Formula	Space group	Case	Method	Remark	Result	measured
Co2RhAl3	P-3m1	-	PBEsol	-	computed band gap 0.00 eV	-
zinc-blende ZnSe	F-43m	+2% uniaxial strain along [001]	GW (G₀W₀@PBE)	-	computed direct gap E_g,dir 2.297 eV	unstrained ZnSe (zincblende, F-43m): band gap 2.7 eV (298 K)
L12 Al3Zr	Pm-3m	-	PET-OMat-S (machine-learned potential)	-	compression modulus 105 GPa	-
hexagonal close-packed La	-	pressurized to 4 GPa	PBE	-	computed band gap 0.00 eV	La (Fm-3m) at ambient pressure: band gap 0 eV (a metal, no gap)
NbZr2HfN4	P-6m2	-	r2SCAN	-	elastic stiffness constant C33 552.0 GPa; elastic stiffness constant C44 126.9 GPa; Hill-averaged Poisson ratio 0.257; isotropic aggregate V_P 7.348 km s⁻¹; shear sound speed (polycrystalline) 4.203 km s⁻¹; θ_D from elastic constants 614.8 K	-
delafossite CuScO2	R-3m	-	LDA	-	compression modulus 162 GPa	-
ScAuGe	P63mc	-	WC	-	computed band gap 0.00 eV	-
perovskite MgCNi3	-	pressurized to 3 GPa	PBEsol	-	density of states N(E) averaged over approximately E_F ± 0.2 eV 0.856 states/eV per atom; free-carrier plasma energy averaged over all directions 3.402 eV; ρ_0λ averaged over transport directions 10.98 10⁻¹⁶ Ω m²	MgCNi3 (Pm-3m) at ambient pressure: plasma energy 2.11 eV (polycrystal, 300 K, Drude-Lorentz fit to infrared conductivity)
ordered K1.25Na0.75O	P-43m	-	PBEsol	-	average electronic part of the relative permittivity 3.275; long-wavelength refractive index n_∞ averaged over polarisation directions 1.810; birefringence (n_e − n_o) 0.000	-
Be	P63/mmc	-	PBE	-	volume 7.9 A^3/atom	volume 8.11 Å³/atom (diffraction)
Mo3Ta2	R-3m	-	PBEsol	-	density of states N(E) averaged over approximately E_F ± 0.2 eV 0.481 states/eV per atom; isotropic shear modulus μ (Hill approximation) 104.2 GPa; Hill-averaged Young's modulus 274.9 GPa; elastic stiffness constant C11 390.7 GPa; elastic stiffness constant C12 177.0 GPa; elastic stiffness constant C13 198.9 GPa	-
L12 Al3Li	-	-	PBEsol	-	compression modulus 67 GPa	-
Ni3Si	Pm-3m	pressurized to 1.5 GPa	PBE	doubtful	density of states N(E) averaged over approximately E_F ± 0.2 eV 0.458 states/eV per atom	-
antifluorite Li2O	-	pressurized to 8 GPa	GW (G₀W₀@PBE)	-	computed direct gap E_g,dir 8.638 eV	-
alpha-Al	-	pressurized to 9 GPa	PBEsol	-	ρ(300 K) 1.7 μΩ·cm	Al (Fm-3m) at ambient pressure: resistivity 2.6 μΩ cm (293 K)
NbHfCN	P4/mmm	-	r2SCAN	-	compression modulus 292 GPa	-
2H graphite (C)	-	+0.5% (0001) biaxial strain	optB88-vdW	-	elastic strain energy 1.497 meV atom⁻¹; mean in-plane stress (negative in compression) 6.023 GPa	-
Nb2TaHfN4	P4mm	-	PBE	-	density of states N(E) averaged over approximately E_F ± 0.2 eV 0.405 states/eV per atom	-
TiN	Fm-3m	constrained to the TiC lattice	PET-OMAD-S (machine-learned potential)	-	compression modulus 189 GPa	unstrained TiN (Fm-3m): bulk modulus 292 GPa
rock-salt LaS	-	-	r2SCAN	without LO-TO splitting	highest phonon wavenumber at q = 0 (without LO–TO splitting) 258 cm^-1	-
rock-salt ZrN	Fm-3m	-	PBEsol	-	volume 11.8 A^3/atom	volume 11.99 Å³/atom (diffraction)
B2AsSb	P-4m2	at 4 GPa	PBE0	-	computed direct gap E_g,dir 2.147 eV	-
In3BP4	P-43m	-	PBEsol	-	ρ_calc 4.706 g cm⁻³; ⟨d_NN⟩ 2.228 Å; a 5.530 Å; average distance from In to its 4 nearest neighbors 2.532 Å; average distance from B to its 4 nearest neighbors 2.045 Å	-
ordered Ge0.5Si0.5C	R3m	+2.4% (0001) biaxial strain	PET-MAD-S 1.6 (machine-learned potential)	-	volume 12.0 A^3/atom	-